Computed values

At the LDA level, RuAgCu (Imm2) (under 3 GPa) shows a volume of 13 Å³ per atom. At the GFN1-xTB (tight binding) level, zinc-blende GaAs (F-43m) (-1.2% biaxial strain in the (110) plane) shows a volume of 24 Å³ per atom. As measured, unstrained GaAs (F-43m) has a volume of 22.59 Å³/atom (diffraction). According to SevenNet-l3i5 (machine-learned potential), YCu4Al8 (I4/mmm) has a volume of 15 Å³ per atom. According to GGA-PBEsol, Mo6InS8 (R-3) (-2.25% biaxial strain in the (0001) plane) has a volume of 18 Å³ per atom. At the revPBE level, GeSi11 (P-4m2) (biaxial ε∥ = +2.4%, (001) plane) shows a volume of 22 Å³ per atom. At the GFN1-xTB (tight binding) level, ordered Sn0.6Ge0.4 (P4/mbm) (uniaxial strain ε = -0.5% along [110]) shows a volume of 19 Å³ per atom. At the r²SCAN level, beta-tin-type InSb (I-4m2) shows a volume of 27 Å³ per atom. Experimentally, InSb (F-43m) has a volume of 33.85 Å³/atom (diffraction). At the GGA-PBE level, GeHf2N4 (Pm) shows a volume of 15 Å³ per atom. According to MACE-MPA-0 (machine-learned potential), manganese monoarsenide (P63/mmc) has a volume of 17 Å³ per atom. Experiment gives MnAs (Pnma) a volume of 16.73 Å³/atom (diffraction). At the PET-MAD-S 1.6 (machine-learned potential) level, CsCl-type LaZn shows a volume of 26 Å³ per atom. As measured, it has a volume of 26.37 Å³/atom (diffraction). According to GGA-PBE, Cd5Hg3S7Se (R3m) (uniaxial strain ε = +1.5% along [0001]) has a volume of 27 Å³ per atom. According to GGA-PBEsol, Ba2ZrSnO6 (P4/mmm) has a volume of 14 Å³ per atom. According to GGA-PBEsol, PtPdGeSi (P4mm) has a volume of 15 Å³ per atom. According to GGA-PBEsol, Cd6S3SeTe2 (P3m1) (+1% biaxial strain in the (11-20) plane) has a volume of 28 Å³ per atom. According to PET-OMAD-S (machine-learned potential), ordered Ni2Ge0.25Si0.75 (Pm) (uniaxial strain ε = -3.6% along [001]) has a volume of 11 Å³ per atom. According to revPBE, In2PN (P-4m2) has a volume of 21 Å³ per atom. According to SevenNet-l3i5 (machine-learned potential), La2Au4CdGe (R-3m) (remark: doubtful: it relaxed to a cell whose proportions differ from the given one's by over 8%) has a volume of 24 Å³ per atom. At the SevenNet-0+D3(BJ) (machine-learned potential) level, cubic strontium hafnium oxide (Pm-3m) (under 9 GPa) shows a volume of 13 Å³ per atom. At the PBE+U level, V2MnCoAs2 (R3m) shows a volume of 14 Å³ per atom. According to rev-vdW-DF2, WPt3Te8 (Imm2) has a volume of 26 Å³ per atom. At the r²SCAN level, Ti2CGe MAX phase (P63/mmc) (uniaxial strain ε = +3% along [0001]) shows a volume of 14 Å³ per atom. At the PET-OMAD-S (machine-learned potential) level, MgZn3O4 (P3m1) (-1.2% biaxial strain in the (0001) plane) shows a volume of 12 Å³ per atom. At the LDA level, In4BP4As (Imm2) shows a volume of 22 Å³ per atom. According to GGA-PBEsol, C15 MgZn2 (Fd-3m) has a volume of 16 Å³ per atom. In the lab, MgZn2 (P63/mmc) shows a volume of 16.23 Å³/atom (diffraction). According to GGA-PBEsol, alpha-KHF2 (I4/mcm) (+0.75% uniaxial strain along [110]) has a volume of 13 Å³ per atom. As measured, unstrained KHF2 (I4/mcm) has a volume of 13.68 Å³/atom (diffraction). At the GFN1-xTB (tight binding) level, copper shows a volume of 14 Å³ per atom. As measured, Cu (Fm-3m) has a volume of 11.81 Å³/atom (diffraction). At the vdW-DF level, In2AsBi (P-4m2) shows a volume of 30 Å³ per atom. According to PET-OMat-S+D3(BJ) (machine-learned potential), LaBiFe2O6 (R3) has a volume of 12 Å³ per atom. According to GGA-PBEsol, In2Al2P3As (Amm2) has a volume of 23 Å³ per atom. According to GGA-PBE, HfZrTiN3 (P-6m2) (biaxial ε∥ = -0.5%, (0001) plane) has a volume of 11 Å³ per atom. According to GGA-PBE, NiCu4 (C2/m) (+3% biaxial strain in the (001) plane) has a volume of 12 Å³ per atom. According to GGA-PBE, FeCo3 (P4/mmm) (biaxial ε∥ = -1%, (100) plane) has a volume of 11 Å³ per atom.